DFT results

| compound | space group | case | functional | remark | result | lab value |
|---|---|---|---|---|---|---|
| V2FePd5 intermetallic | I4/mmm, No. 139 | - | HSEsol | - | theoretical energy band gap 0.00 eV | - |
| anatase TiO2 | I41/amd, No. 141 | - | r2SCAN | - | theoretical energy band gap 2.53 eV | band gap = 3.2 eV (anatase, bulk value) |
| NbCu intermetallic | P4/mmm, No. 123 | - | PBEsol | - | stiffness matrix element C13 144.5 GPa; stiffness matrix element C33 257.7 GPa; stiffness matrix element C44 114.1 GPa; Hill-averaged Poisson ratio 0.352; longitudinal sound velocity vl (polycrystalline) 5.392 km s⁻¹; transverse elastic wave velocity in the polycrystal 2.577 km s⁻¹ | - |
| ordered CdPbS0.5Se1.5 | P3m1, No. 156 | - | TASK | - | electron effective mass 0.68 mₑ | - |
| SbSO | I4/mmm, No. 139 | +2% axial strain in the [110] direction | r2SCAN | - | unit-cell parameter a 3.858 Å; lattice constant c 14.27 Å; ρ 5.313 g/cm^3; mean nearest-neighbour (NN) spacing 2.207 Å; shortest bond length from O to its first coordination sphere 2.283 Å; longest O–X distance (X = first-shell neighbor) 2.283 Å | - |
| LaW2SiGeC | P4mm, No. 99 | - | LDA | - | average DOS within approximately ±0.4 eV of the Fermi level 0.436 states/eV per atom | - |
| B2PSb | R3m, No. 160 | external pressure of 4 GPa | OFR2 | - | atomic volume 14.4 Å³ per atom | - |
| SnGeSiO6 | P312, No. 149 | (0001) plane strained biaxially by -4.5% | rigid-ion Morse (force field) | without LO-TO splitting | top zone-centre optical mode 962 cm⁻¹ | - |
| ordered Zr0.5Ti0.5Zn2 | F-43m, No. 216 | - | SCAN+rVV10 | - | average DOS within approximately ±0.2 eV of the Fermi level 0.401 states/eV per atom; spin polarization ratio near the Fermi energy 9.70 %; max. atomic spin moment ms 1.259 μ_B | - |
| CsAgHfF6 | P312 | - | r2SCAN | doubtful: two programs disagree under PBEsol | lattice constant c 6.069 Å | - |
| ordered IrIn0.5Ga0.5 | P4/mmm, No. 123 | - | MACE-MPA-0 (machine-learned potential) | - | stiffness matrix element C44 63.48 GPa; Hill-averaged Poisson ratio 0.358; longitudinal sound velocity vl (polycrystalline) 4.427 km s⁻¹; transverse elastic wave velocity in the polycrystal 2.082 km s⁻¹; elastic Debye temperature θD 279.0 K | - |
| tin zinc oxide Sn2ZnO3 | C2/m, No. 12 | - | r2SCAN | - | theoretical energy band gap 0.00 eV | - |
| WPtCu intermetallic | P4/nmm, No. 129 | - | r2SCAN | - | E_form -0.15 eV atom⁻¹ | - |
| Cs4Cu3Ag intermetallic | Pmm2, No. 25 | (001) plane strained biaxially by +2% | r2SCAN | without LO-TO splitting | top zone-centre optical mode 207 cm⁻¹ | - |
| LaFeGa5 | P4/mmm | - | HSE06 | not the ground state; doubtful | average DOS within approximately ±0.2 eV of the Fermi level 0.333 states/eV per atom; VRH shear modulus G 57.27 GPa; Young's modulus (Voigt–Reuss–Hill average) 140.9 GPa; stiffness matrix element C11 169.2 GPa; stiffness matrix element C12 36.06 GPa; stiffness matrix element C13 53.51 GPa | - |
| Ca4Cu3AuGa2 intermetallic | Cm, No. 8 | (001) plane strained biaxially by +1% | r2SCAN | without LO-TO splitting | top zone-centre optical mode 206 cm⁻¹ | - |
| ordered Sn0.5Ge2.5C | R3m, No. 160 | - | MS-PBEl | - | average DOS within approximately ±0.2 eV of the Fermi level 0.067 states/eV per atom | - |
| BCl3 | P63/m, No. 176 | external pressure of 2 GPa | DD-r2SCANH | - | theoretical energy band gap 7.92 eV | - |
| HfPtSi | Imm2 | - | LDA | - | atomic volume 15.9 Å³ per atom | HfPtSi (Pnma): volume = 15.91 Å³/atom (diffraction) |
| copper phosphide Cu2P | Fm-3m, No. 225 | - | PBEsol | without LO-TO splitting | top zone-centre optical mode 292 cm⁻¹ | - |
| Pd9In2Sn intermetallic | P-3m1, No. 164 | - | PET-OMat-S (machine-learned potential) | - | bulk modulus B 141 GPa | - |
| H2MgO2 | Cm, No. 8 | - | PBEsol | - | atomic volume 7.7 Å³ per atom | H2MgO2 (P-3m1): volume = 8.15 Å³/atom (diffraction) |
| BaZnO2 | Cmcm | - | HSE06 | - | atomic volume 15.5 Å³ per atom | BaZnO2 (P3121): volume = 16.84 Å³/atom (diffraction) |
| Ba4SbI2Cl3 | Cm, No. 8 | - | PET-OMat-S (machine-learned potential) | - | E_form -2.06 eV atom⁻¹ | - |
| Rb2PbBrI3 | Immm | - | r2SCAN | - | directionally averaged hole effective mass (harmonic mean) 0.302 mₑ; maximum phonon frequency at Γ (simulation cell) 103.8 cm⁻¹ | - |
| SrAl2O4 | C2 | -0.75% biaxial strain in the (010) plane | r2SCAN | - | static dielectric constant 10.9 | - |
| NiCuSb2 | P-3m1 | -2% biaxial strain in the (11-20) plane | rev-vdW-DF2 | - | average DOS within approximately ±0.2 eV of the Fermi level 0.405 states/eV per atom; average band velocity magnitude at EF 6.959 10⁵ m/s; ΔE vs. the undeformed cell 7.404 meV per atom; average in-plane stress (σxx + σyy)/2 (tensile > 0) -3.154 GPa | - |
| Sb2B3P4As | R3m | on the lattice of Al2B3P4As | r2SCAN | without LO-TO splitting | top zone-centre optical mode 874 cm⁻¹ | - |
| tetra-auricupride (AuCu) | - | -1% axial strain in the [110] direction | rVV10+SOC | without LO-TO splitting | top zone-centre optical mode 186 cm⁻¹ | - |
| ordered PdIn0.5Ga0.5 | P4/mmm, No. 123 | - | LDA | - | atomic volume 15.3 Å³ per atom | - |
| lutetium molybdenum oxide Lu2MoO6 | I-42m, No. 121 | - | PET-MAD-S 1.6 (machine-learned potential) | - | min. optical phonon freq. at Γ (imag. as negative) 71.08 cm⁻¹ | - |
| Al4PN3 | P-43m, No. 215 | - | LDA | - | VRH shear modulus G 89.69 GPa; Young's modulus (Voigt–Reuss–Hill average) 226.1 GPa; maximum phonon frequency at Γ (simulation cell) 580.6 cm⁻¹; enthalpy of mixing ΔH_mix from the F-43m end members AlP and AlN 284.0 meV per atom; Hill-averaged Poisson ratio 0.260; HV (empirical estimate) 13.54 GPa | - |